According to rigid-ion Morse (force field), Mg1 O3 Zn2 (Cm) (+2% biaxial strain in the (001) plane) has a volume of 11.8 Å³ per atom.
At the PBE+D3(BJ) level, Ga1 In1 Se1 Te1 (R3m) (-2.4% biaxial strain in the (0001) plane) shows a volume of 28.6 Å³ per atom.
According to GGA-PBEsol, alpha-quartz-type CO₂ has a volume of 7.1 Å³ per atom. In experiments on CO2 (Pa-3), the volume is 14.82 Å³/atom (150 K, diffraction).
According to GGA-PBEsol, A15 V₃Au (Pm3̄n) has a volume of 13.9 Å³ per atom. Experiment gives V3Au (Pm-3m) a volume of 15.57 Å³/atom (diffraction).